First-principles data

HSEsol gives SnAuPd₄ in C2/m, monoclinic (ε_[001] = +1.5%, uniaxial) a computed energy gap of 0.00 eV. r²SCAN-L gives Pt₃Ge₂ in Cmcm, orthorhombic a computed energy gap of 0.00 eV. DFT-HSE06 predicts that Ga₂Rb₂Br₅Cl in P1, triclinic has a computed energy gap of 4.26 eV. DFT-HSE06 predicts that AuCaSb in P6₃mc, hexagonal has a computed energy gap of 0.00 eV. DFT-HSE06 predicts that MgRb₂I₄ in I4/mmm, tetragonal has a computed energy gap of 3.53 eV. vdW-DF2 gives H₄GeNCl₃ in R3, rhombohedral (pressurized to 2 GPa) a computed energy gap of 1.81 eV. DFT-r2SCAN predicts that Ga₄InPAs₄ in R3m, rhombohedral has a computed energy gap of 0.54 eV. DFT-HSE06 predicts that Zn₄BeS₄Te in R3m, rhombohedral (ε_[112̄0] = -3.6%, uniaxial) has a computed energy gap of 0.82 eV. DFT-HSE06 gives AuMoHf₂ in P4/mmm, tetragonal a computed energy gap of 0.00 eV. DFT-HSE06 predicts that Pb₃Ge₂S₃Se₂ in R3m, rhombohedral (at the lattice parameters of Pb₃Sn₂S₃Se₂) (remark: doubtful: the cells may differ in a second way, such as a distortion that only some of them made, so their differences needn't come from the stated change) has a computed energy gap of 1.12 eV. PBEsol+DMFT gives Co₂TaAs₂ in P3̄m1, trigonal a computed energy gap of 0.00 eV. DFT-HSE06 gives IrSbAs in P2₁/c, monoclinic a computed energy gap of 1.27 eV. Experiment gives IrSbAs (phase not stated) a band gap of 0.4 eV (ceramic, thermal gap, approximate, from data up to 800 K, resistivity vs temperature). DFT-HSE06 gives ordered Ba₀.₅Sr₀.₂₅Ca₀.₂₅ in Cmm2, orthorhombic a computed energy gap of 0.00 eV. HISS predicts that Al₃ZnSr₃Si₂ in P6̄2m, hexagonal has a computed energy gap of 0.00 eV. DFT-r2SCAN gives AlIn₂As₃ in Imm2, orthorhombic (at the lattice parameters of In₂AlP₃) a computed energy gap of 1.45 eV. PBEsol+DMFT predicts that MnCaF₆ in R3̄, rhombohedral (ε_biax = +1.5% in the (0001) plane) has a computed energy gap of 2.76 eV. SCAN predicts that Hf₄S₃Se₂Te₃ in P3m1, trigonal has a computed energy gap of 0.00 eV. HSE12s gives platinum diselenide in R3̄m, rhombohedral a computed energy gap of 0.47 eV. In experiments on PtSe2 (1T, P-3m1), the band gap is 0.62 eV (film, bilayer, scanning tunneling spectroscopy). DFT-HSE06 predicts that ZnRbP in P4/nmm, tetragonal has a computed energy gap of 0.83 eV. PBEsol0 gives SnSr₄Te₅ in R3̄m, rhombohedral a computed energy gap of 2.55 eV. DFT-HSE06 predicts that Ni₂CoPt₆Zn₃ in C2/m, monoclinic has a computed energy gap of 0.00 eV. revM11 gives zirconium trisulfide in P2₁/m, monoclinic (ε_[100] = +2%, uniaxial) a computed energy gap of 6.94 eV. Experimentally, unstrained ZrS3 (P21/m) has a band gap of 2.0 eV (roughly, at an unstated temperature). DFT-r2SCAN gives VPb₂O₄ in I4/mmm, tetragonal (at the lattice parameters of Ba₂VO₄) a computed energy gap of 0.35 eV. OFR2 gives Y₄Te₃S₄ in C2/m, monoclinic (applied [100]–[010] shear of +1.2%) a computed energy gap of 1.56 eV.